HfV₂(001) (I4₁22), outermost layer a half-occupied layer of V, subsurface Hf
functional: DFT (r2SCAN)
E_surf: 2.09 J/m2

Na₂PdO₂ (Immm), O vacancy
functional: r2SCAN with HSE06 band edges
acceptor ionization energy (0/-): 2.34 eV
acceptor level (0/-) below Ec: 0.77 eV

CdGa₄As₄Se (R3m), Cd-site In
functional: hybrid DFT (HSE06)
donor level (+/0) above Ev: 1.11 eV
donor ionization energy (+/0): 0.00 eV

YOF (P21/c), Hf on Y's site
functional: hybrid DFT (HSE06)
donor level (+/0) above Ev: 5.78 eV
donor ionization energy (+/0): 0.87 eV
acceptor ionization energy (0/-): 5.99 eV
acceptor level (0/-) below Ec: 0.67 eV

hexagonal BN, B on the N site
functional: PBE0
remark: B_N(+1) may not be converged
donor level (+/0) above Ev: 0.96 eV

baddeleyite-type HfO₂, Hf-site Ba neighboring Hf-site Sc
functional: DFT (r2SCAN)
complex binding energy (energy cost of separating the pair) for Ba_Hf²⁻ + Sc_Hf⁻ → (Ba_Hf-Sc_Hf)³⁻: -0.20 eV

MgAl₂O₄ spinel (Fd3̄m), small electron polaron
functional: DFT (r2SCAN)
remark: no self-trapped carrier was found
self-trapping energy: 0.00 eV

Be2Ge2As3P (C2), P vacancy
functional: DD-RSH-CAM
donor level (+/0) above Ev: 0.38 eV
donor ionization energy (+/0): 0.96 eV
acceptor ionization energy (0/-): 0.76 eV
acceptor level (0/-) below Ec: 0.58 eV

SnV₄O₁₂(001) (C2), outermost layer O, subsurface a half-occupied layer of V and O
functional: DFT (r2SCAN)
azimuthally averaged tensile surface stress: -0.8 N/m

KNaCuSi4O10 (P-1), (001) surface, ending in 2 O over NaCu
functional: DFT (r2SCAN)
on-site magnetic moment μ of the outermost Cu atoms: 0.63 μB

C₁₂H₁₈Br₄ (Cc), Br vacancy, at (0.36, 0.02, 0.31), Wyckoff 4a
functional: DD-RSH-CAM
donor level (+/0) above Ev: 1.85 eV
donor ionization energy (+/0): 5.39 eV
acceptor ionization energy (0/-): 3.49 eV
acceptor level (0/-) below Ec: 3.74 eV

Ac₃Si₂S₈I (C2/c), Ac-site Zr, 8f lattice site located at 0.2, 0.38, 0.68
functional: r2SCAN+rVV10 with HSE06 band edges
N_unpaired (q = +1): 0.00
N_unpaired (q = 0): 1
N_unpaired (q = -1): 2

marcasite FeS₂, S vacancy
functional: r2SCAN with HSE06 band edges
N_unpaired (q = +1): 1
N_unpaired (q = 0): 0.00
N_unpaired (q = -3): 1

Ti₂.₅Zr₂.₅Si₃ (P6₃/mcm), chemically disordered alloy
functional: DFT (r2SCAN)
alloy formation energy relative to the end members: 50.9 meV atom⁻¹
Ω (regular solution model): 0.326 eV per shared site
crystallographic density Dx: 5.15 g/cm³
deviation from Vegard's law, (V − V_Vegard)/V_Vegard: 0.9 %

SiC (P3m1), Si-site Ti, 1b site (1/3, 2/3, 0.6), under the growth conditions most favorable for the defect
functional: r2SCAN with HSE06 band edges
defect formation energy at mid-gap: 2.35 eV

Zr₅Ti₇O₂₄ (Pc), interstitial O
functional: r2SCAN with HSE06 band edges
transition level (4+/3+) above Ev: 0.56 eV
transition level (4+/3+) below Ec: 4.28 eV
triple donor level (3+/2+) above Ev: 0.63 eV
triple donor level (3+/2+) below Ec: 4.21 eV
double donor level (2+/+) above Ev: 1.08 eV
double donor level (2+/+) below Ec: 3.76 eV

danburite (CaSi₂B₂O₈), (001) face, outermost layer Si₂O₂, subsurface O
functional: DFT (r2SCAN)
calculated surface band gap: 5.81 eV

columbite-type MgV₂O₆ (Pbcn)
functional: DFT (r2SCAN)
atomic volume: 10.1 Å^3/atom
lab value: MgV2O6 (C2/m): volume = 11.28 Å³/atom (diffraction)

scheelite-type CaMoO4 (I41/a), (001) surface, ending in 2 O over CaMo
functional: DFT (r2SCAN)
azimuthally averaged tensile surface stress: 1.0 N/m

V6Ga5 (P63/mmc), (10-10) surface, ending in 2 Ga over 2 V
functional: DFT (r2SCAN)
work function: 4.75 eV

ferroelectric orthorhombic ZrO₂, Zr-site W
functional: hybrid DFT (HSE06)
remark: further charges may be stable
double donor level (2+/+) above Ev: 2.95 eV
double donor level (2+/+) below Ec: 2.55 eV
donor level (+/0) above Ev: 3.33 eV
donor ionization energy (+/0): 2.17 eV
acceptor ionization energy (0/-): 4.59 eV
acceptor level (0/-) below Ec: 0.92 eV

La₃AsO₃(001) (C2/m), outermost layer O, subsurface La
functional: DFT (r2SCAN)
E_surf: 0.77 J/m2

Ti₅TaC₅(001) (C2/m), outermost layer a half-occupied layer of Ti, subsurface TiC
functional: DFT (r2SCAN)
work function: 3.08 eV

NiHfTe₂ (Cmce)
functional: r2SCAN+rVV10
energy cost of exfoliation per unit area (ΔE_exf): 21.6 meV/Å^2
E_exf: 71 meV atom⁻¹
density of states D(EF) of the free-standing layer: 0.14 per eV per atom
monolayer band overlap: 0.34 eV
work function of the layer: 4.70 eV